First-principles data

At the r²SCAN level, Au₃Sr₂Sb in Fmmm, no. 69 shows a volume of 26.9 Å³ per atom.
At the r²SCAN level, SnBa₄Sb in I4mm, no. 107 shows a volume of 44.6 Å³ per atom.
At the r²SCAN level, TiMnSe₄ in P3̄m1, no. 164 shows a volume of 22.9 Å³ per atom.
At the r²SCAN+rVV10 level, SnLu₂O₅ in Cmcm, no. 63 shows a volume of 14.7 Å³ per atom.
At the r²SCAN+rVV10 level, NaZn(OH)3 in P42bc shows a volume of 9.3 Å³ per atom.
According to r²SCAN+rVV10, NaGeSbO₅ in C2/c, no. 15 has a volume of 12.2 Å³ per atom. Experimentally, it has a volume of 12.21 Å³/atom (diffraction).
According to r²SCAN+rVV10, TaCu₃Se₄ in I4̄2m, no. 121 has a volume of 21.5 Å³ per atom.
According to PBEsol, A15 IrMo₃ has a volume of 15.1 Å³ per atom.
At the r²SCAN+rVV10 level, HgCu₂GeTe₄ in I4̄, no. 82 shows a volume of 28.2 Å³ per atom.
At the r²SCAN level, Pb₂TeSe in R3̄m, no. 166 shows a volume of 32.1 Å³ per atom.
According to r²SCAN, WNbTa₃ in C2/m, no. 12 has a volume of 17.5 Å³ per atom.
According to r²SCAN+U, CrMnO₄ in Cmcm, no. 63 has a volume of 12.7 Å³ per atom. As measured, CrMnO4 (Cmcm) has a volume of 12.84 Å³/atom (298 K, diffraction).
At the optB86b-vdW level, CSe₂ in Cmce, no. 64 shows a volume of 28.0 Å³ per atom.
According to r²SCAN+rVV10, AlIn₂P₃ in I4̄m2, no. 119 has a volume of 23.6 Å³ per atom.
At the r²SCAN level, BeMgSi₂P₄ in I4̄, no. 82 shows a volume of 18.7 Å³ per atom.
At the r²SCAN+rVV10 level, Nb₂AgSe₄ in Pmc2₁, no. 26 shows a volume of 22.7 Å³ per atom.
According to r²SCAN, SmNiSi3 in Cmmm has a volume of 16.7 Å³ per atom.
At the r²SCAN+rVV10 level, In₃SbTe₂ in Immm, no. 71 shows a volume of 28.8 Å³ per atom.
At the r²SCAN level, AgSr in Cmcm, no. 63 shows a volume of 31.6 Å³ per atom. When AgSr (Pnma) is measured, the volume is 31.64 Å³/atom (diffraction).
According to r²SCAN, CdCu₂Y₂ in Cmmm, no. 65 has a volume of 21.2 Å³ per atom.
According to PBEsol, MoHfO₄ in C2/m, no. 12 has a volume of 11.2 Å³ per atom.
At the r²SCAN level, Cd₂Cu₉Ca in P4/mbm, no. 127 shows a volume of 14.4 Å³ per atom.
According to r²SCAN, Zn₃MgSe₄ in I4̄2m, no. 121 has a volume of 23.6 Å³ per atom.
At the r²SCAN level, Zn₃Co₂Tb₃ in Cmcm, no. 63 shows a volume of 19.3 Å³ per atom.